First-principles data

orthorhombic In2GaNAs2 (Imm2) was studied in PET-OMAD-S (machine-learned potential), where its V/N equals 21.4 A^3/atom.
Within PET-OMAD-S (machine-learned potential), GaBAsSb (R3m) is found to have a V/N of 20.2 A^3/atom.
orthorhombic ordered Zr0.5Ti0.5Si (Pmc2_1) was studied in SevenNet-l3i5 (machine-learned potential), where its V/N equals 16.6 A^3/atom.
Within PET-MAD-S 1.6 (machine-learned potential), monoclinic BaPbBiSbS6 (Cm) is found to have a V/N of 26.6 A^3/atom.
monoclinic Bi3SbTe6 (Pm) was studied in PBE+D3(BJ), where its V/N equals 33.2 A^3/atom.
orthorhombic HfCoIrSi2 (Cmme) was studied in PBEsol, where its V/N equals 14.1 A^3/atom.
monoclinic NaLiCO3 (lithium sodium carbonate) (C2/m) was studied in PBEsol, where its V/N equals 10.8 A^3/atom. Experimentally, NaLiCO3 (P1) has a volume of 10.78 Å³/atom (295 K, diffraction).
Within r2SCAN, SiGeO4 (Cmmm) is found to have a V/N of 8.5 A^3/atom.
Within PBEsol, trigonal ordered ZnS0.5Te0.5 (P3m1) is found to have a V/N of 23.4 A^3/atom.
D022 CrNi3 was studied in PBEsol (remark: not the ground state), where its V/N equals 10.5 A^3/atom.
Within SevenNet-0 (machine-learned potential), tetragonal Na2PdH4 (I4/mmm) is found to have a V/N of 13.5 A^3/atom.
cubic ordered AlAs0.75P0.25 (P-43m) was studied in LDA, where its V/N equals 21.9 A^3/atom.
Within r2SCAN, Sr3As4 (Fdd2) is found to have a V/N of 28.8 A^3/atom. Measurements on it find a volume of 28.30 Å³/atom (diffraction).
InAl2N3 (Cmc21) was studied in PBEsol, where its V/N equals 11.9 A^3/atom.
orthorhombic LaScTa2O8 (C222) was studied in AM05, where its V/N equals 14.8 A^3/atom.
Au (gold) was studied in PBE+D3(BJ), where its V/N equals 17.2 A^3/atom. As measured, it has a volume of 16.96 Å³/atom (diffraction).